Simulation summary

Calculations on an atomically thin sheet of MoSeTe [P6₃mc] (1L) with DFT-PBE (remark: doubtful) yield an ionization energy of 5.45 eV.

Calculations on SiO₂ (silicon dioxide) [I-4] with non-SCC DFTB (tight binding) (remark: doubtful) yield a volume of 14.9 Å³ per atom. When SiO2 (P3221) is measured, the volume is 12.56 Å³/atom (diffraction).

With DFT (LDA), we obtain for a TiRu₂Cu(110) slab [P4/mmm] (8.7 Å slab) a density of states within about 0.2 eV of the Fermi level of 1.143 states/eV per atom.

Calculations on C [R-3] with HSE06@PBE yield a theoretical smallest direct gap of 6.015 eV. In experiments on C (diamond, Fd-3m), the smallest direct gap is 7.02 eV (single crystal, 295 K, type IIb, optical).

Calculations on the neutral point defect V_N (site 2 of 3) in ordered Sc₀.₈In₀.₂N [R-3m] (30-atom supercell) with DFT (LDA) yield a theoretical gap between filled and empty levels of 0.000 eV.

Calculations on the neutral point defect Oᵢ in ordered Cd₀.₅Zn₀.₅In₂O₄ [F-43m] (vs. pure elements, 28 atoms/cell) with LAK (remark: doubtful: it includes the strain energy of another functional's geometry) yield a formation energy of 1.75 eV.

With r2SCAN+rVV10, we obtain for a SnCSi₆(11-20) slab [R3m] (3.7 Å slab) an ionization energy of 4.82 eV.

With DFT-r2SCAN, we obtain for the point defect Li_Zn (site 3 of 3) in ordered Mg₀.₄Zn₀.₆O [Cm] (substitution level 1/9) a substitution energy of 0.94 eV.

Calculations on the neutral point defect Nb_Ta (next to 12 Co, 1 Nb and 3 Ti) in TiTa₂NbCo₈ [P3m1] (vs. pure elements, 36 atoms/cell) with DFT-PBEsol yield a formation energy of 0.18 eV.

With DFT-PBEsol, we obtain for the neutral point defect Nᵢ in hexagonal tungsten monocarbide ((0001) biaxial strain ε = -1.5%, 36-atom cell, relative to the pure elements) a formation energy of 4.29 eV.

Calculations on a PdNi₂(001) slab [C2/c] (10.5 Å slab) with DFT-PBEsol yield a surface energy of 1.92 J/m².

Calculations on Na₂PNbS₆ [R3] with DFT-PBEsol yield a hole mass (harmonic mean over directions) of 1.591 m_e.

Calculations on LiCu [P4/mmm] with DFT (LDA) yield a density of states within about 0.4 eV of the Fermi level of 0.319 states/eV per atom, a Drude plasma energy (mean over directions) of 7.772 eV, a Drude plasma energy (in the basal plane) of 8.082 eV, a Drude plasma energy (along c) of 7.114 eV, a resistivity times mean free path, ρλ (mean over directions) of 8.183 10⁻¹⁶ Ω m² and a resistivity times mean free path, ρλ (in the basal plane) of 7.857 10⁻¹⁶ Ω m².

With revTPSS, we obtain for the point defect I_Cl in α-caesium chloride [Pm-3m] (substitution level 1/16) (remark: doubtful: it includes the strain energy of another functional's geometry) a substitution energy of 0.88 eV.

Calculations on a sheet of Zn2PBr [R3m] (3 layers) with DFT-HSE06 (remark: doubtful: the run may have ended in a false, metastable or unconverged electronic or spin state) yield an electron affinity of 3.75 eV.

Calculations on rock-salt PbSe [Fm-3m] with DFT-HSE06 yield a theoretical smallest direct gap of 0.877 eV. Experimentally, PbSe (Fm-3m) has a smallest direct gap of 0.29 eV (rocksalt, 300 K).